crystal	symmetry	system	method	cell volume per atom [Å³/atom]	lab value
rhombohedral RbCrSe2	R3m, No. 160	-	r2SCAN+rVV10	24.4	-
hexagonal ordered Hf0.75Zr0.25N	P6_3/mmc, No. 194	-	GGA-PBEsol	11.5	-
orthorhombic Ti3SiO	Cmcm, No. 63	-	r2SCAN+rVV10	12.9	-
HgZnSn2Sb4	I-4	-	r2SCAN+rVV10	32.6	-
tetragonal BaPd2PbAs	I4/mmm, No. 139	-	r²SCAN	23.4	-
monoclinic FeGa15Si8Te8	C2, No. 5	-	r2SCAN+rVV10	25.2	-
rhombohedral LiGe3SbTe5	R3m, No. 160	-	r2SCAN+rVV10	27.4	-
rhombohedral Sr4Te3	R-3m, No. 166	-	vdW-DF3-opt2	40.0	-
rhombohedral Co10Ge3O16	R-3m, No. 166	-	r2SCAN+U	10.2	volume 10.18 Å³/atom (295 K, diffraction)
tetragonal CaMg7Zn8Si16As32	I-4, No. 82	-	r2SCANh	22.6	-
tetragonal LiNi2Ru2CuSi2	P-4m2, No. 115	-	r²SCAN	11.4	-
monoclinic Tl2SnSeS2	C2/m, No. 12	-	r²SCAN	29.2	-
monoclinic PaMoO5	C2/c, No. 15	-	r²SCAN	13.8	-
cubic ScCo2Ge	Fm-3m, No. 225	-	r²SCAN	13.2	-
orthorhombic lithium aluminum disulfide (LiAlS2)	Pna2_1, No. 33	-	HSE	19.9	-
NaV3O7	C2	-	r²SCAN	12.5	-
orthorhombic GdRu2Si	Cmcm, No. 63	-	r²SCAN	18.0	-
tetragonal SrLa2Sc2O7	I4/mmm, No. 139	-	r²SCAN	14.2	-
tetragonal ordered InSb0.5P0.5	I-42d, No. 122	-	HSE06+D3	28.7	-
monoclinic HfGe2O6	C2/c, No. 15	-	r²SCAN	14.0	-
monoclinic TaNi2Te3	P2_1/m, No. 11	-	r2SCAN+rVV10	22.8	-
monoclinic Mg2CdTe3	Cc, No. 9	-	r2SCAN+rVV10	33.8	-
orthorhombic TaFeSi	Pnma, No. 62	-	r2SCAN+rVV10	13.5	-
MoSi2-type Hf2Cu	I4/mmm	-	r²SCAN	18.5	volume 18.64 Å³/atom (diffraction)
monoclinic Mg2Si2As3P	C2, No. 5	-	HSE	22.7	-
trigonal Sc35IrSb18P18	P3m1, No. 156	-	r²SCAN	21.8	-
2H-molybdenum(IV) telluride	-	no spin	r²SCAN	27.0	MoTe2 (P63/mmc): volume 24.96 Å³/atom (diffraction)
monoclinic Ti4C3	C2/m, No. 12	-	r2SCAN+rVV10	11.5	-
D011 nickel trialuminide	-	-	r²SCAN	14.3	-
monoclinic CaCd2Te3	Cc, No. 9	-	r2SCAN+rVV10	37.5	-
DyPd4P2	P42/mnm	-	r²SCAN	15.9	-
orthorhombic Ho3AlC3	Pmma, No. 51	-	r2SCAN+D4	17.3	-